DFT results

[PBEsol] orthorhombic MoNbAg2Al4 (Pmm2), -1.6% biaxial strain in the (100) plane: electronic density of states near the Fermi level (within about 0.2 eV) = 0.608 states/eV per atom, elastic strain energy = 3.801 meV atom⁻¹, mean in-plane normal stress in the tension-positive convention = -2.344 GPa
[PBEsol] trigonal CoPd (P3m1), +2.4% uniaxial strain along [0001]: electronic density of states near the Fermi level (within about 0.2 eV) = 1.088 states/eV per atom, spin polarization near the Fermi level = -67.84 %, largest local spin magnetic moment μ_spin = 1.995 μ_B [measured: unstrained Co0.5Pd0.5 (alloy, Fm-3m): ordered moment = 1.97 μB (for Co, magnetic diffuse neutron scattering)]
[WC] Ru2CuAl (Pmn21), +4.5% biaxial strain in the (001) plane: electronic density of states near the Fermi level (within about 0.2 eV) = 0.859 states/eV per atom
[LDA] Nb3WMo3 (R3m), +2% biaxial strain in the (0001) plane: electronic density of states near the Fermi level (within about 0.2 eV) = 0.818 states/eV per atom
[PBEsol] orthorhombic TaNbAsP (Imm2), +3% biaxial strain in the (010) plane (remark: doubtful): electronic density of states near the Fermi level (within about 0.2 eV) = 0.150 states/eV per atom
[r2SCAN+rVV10] trigonal Ga2AlN2Sb (P3m1): electronic density of states near the Fermi level (within about 0.2 eV) = 0.177 states/eV per atom
[PBEsol] rhombohedral Co3PdSi4 (R3): electronic density of states near the Fermi level (within about 0.2 eV) = 0.421 states/eV per atom
[PBEsol] tetragonal PdCu2AuSn2 (I4mm): electronic density of states near the Fermi level (within about 0.2 eV) = 0.293 states/eV per atom, isotropically averaged Drude plasma energy = 6.808 eV, ħω_p,ab = 7.575 eV, c-axis Drude plasma frequency = 4.926 eV, direction-averaged ρλ = 10.89 10⁻¹⁶ Ω m², (ρλ)_ab = 9.000 10⁻¹⁶ Ω m²